At the vdW-DF-cx level, LiTaN₂ [#122] shows a calculated band gap of 1.97 eV.
According to r2SCAN, YPd₅Te [#123] has a calculated band gap of 0.00 eV.
According to r2SCAN+D3(BJ), InGa2AlAs4 [Pmm2] (+1.6% biaxial strain in the (001) plane, other dimensions held) has a calculated band gap of 0.85 eV.
At the PBEsol+DMFT level, Ba₂Ni₂SnSbGe₄ [#38] shows a calculated band gap of 0.00 eV.
According to r2SCAN, In₂AlGaTe₄ [#5] (remark: doubtful: the gap is so narrow that the bands may be crossed or inverted) has a calculated band gap of 0.12 eV.
At the B3LYP level, barium aluminum tantalate [#123] shows a calculated band gap of 2.53 eV.
At the LDA level, MgCaO₂ [#166] (ε_biax = -1.6% in the (0001) plane) shows a calculated band gap of 4.27 eV.
According to r2SCAN+D4, silicon phosphide [#12] (uniaxially strained by +3% along [010]) has a calculated band gap of 0.92 eV. In the lab, unstrained SiP (Cmc21) shows a band gap of 1.71 eV.
At the HSE06 level, m-lanthanum niobate (ε_biax = -2.4% in the (001) plane) shows a calculated band gap of 5.18 eV. Experiment gives unstrained LaNbO4 (monoclinic fergusonite, C2/c) a band gap of 4.35 eV (powder, UV-vis diffuse reflectance).
At the DSH level, Sr4PbTeSe4 [I4/m] shows a calculated band gap of 2.49 eV.
At the HSEsol level, Ti3AlC [Pm-3m] shows a calculated band gap of 0.00 eV.
According to LDA, CaCuAg [#74] has a calculated band gap of 0.00 eV.
At the HISS level, Ti₆Si₂C [#123] shows a calculated band gap of 0.00 eV.
According to LDA, B27 titanium monosilicide (ε_biax = -0.5% in the (001) plane) has a calculated band gap of 0.00 eV. Experimentally, unstrained TiSi (Pnma) has a band gap of 0 eV (metallic, no gap).
At the HSE06 level, rhombohedral BiAlO₃ [#161] (ε_biax = +1.6% in the (112̄0) plane) shows a calculated band gap of 4.17 eV.
According to rev-vdW-DF2, HfZrCS [#186] has a calculated band gap of 0.00 eV.
According to BLYP, TiIrHgAl [#216] has a calculated band gap of 0.00 eV.
At the B1WC level, Ag2CdGeS2Se2 [Fmm2] shows a calculated band gap of 1.10 eV.
According to AM05, LaY2NC2 [P-3m1] (+1% biaxial strain in the (0001) plane) has a calculated band gap of 0.00 eV.
According to HSE06, Sc₂CrAuC [#123] (at 4 GPa) has a calculated band gap of 0.00 eV.
At the PBEsol level, LaAlSi [P-6m2] (on the lattice of LaAlGe) shows a calculated band gap of 0.00 eV.
At the r2SCAN+SOC level, Ti₃C₂V [#194] shows a calculated band gap of 0.00 eV.
At the LAK level, CuSnBiTe [#160] shows a calculated band gap of 0.00 eV.
At the HSE06+D3(BJ) level, Bi2Te3 [C2/m] shows a calculated band gap of 1.04 eV. When Bi2Te3 (R-3m) is measured, the band gap is 0.15 eV (300 K).